Computed values

- Sb2Te3, sheet, +1% biaxial strain in its plane: DFT-PBE (remark: without LO-TO splitting) maximum zone-center phonon frequency (no LO-TO splitting) 166 cm-1
- orthorhombic germanium difluoride [P2_12_12_1], -4.5% biaxial strain in the (100) plane, other dimensions held: rev-vdW-DF2 mean nearest-neighbour distance 1.923 Å, shortest F–neighbor distance in the first coordination shell 1.919 Å, longest F bond length in the first coordination shell 1.930 Å
- RuV2NbO8 [Cm], +1.5% uniaxial strain along [001]: DFT-PBEsol longest Nb bond length in the first coordination shell 2.260 Å, avg. transverse strain ε_T -0.410 %
- B1 sodium iodide, at 4 GPa: MS2 calculated band gap 5.07 eV; vs measured: NaI (Fm-3m) at ambient pressure: band gap = 5.9 eV
- WMo [Cmme], +1% biaxial strain in the (100) plane: DFT-r2SCAN mean atomic volume 16.0 Å³/atom
- tetragonal Pb3ZrHf2O9 [P4/mmm]: HSE06@PBE calculated band gap 3.50 eV
- orthorhombic niobium pentoxide [Pbam]: PET-OMat-S (machine-learned potential) mean atomic volume 18.3 Å³/atom; vs measured: Nb2O5 (C2/c): volume = 11.91 Å³/atom (diffraction)
- tetragonal CaTiB4C4 [P4/m], -1% biaxial strain in the (001) plane: PET-OMat-S (machine-learned potential) strain energy 4.424 meV per atom, direction-averaged in-plane stress σ_ip (positive for tension) -7.685 GPa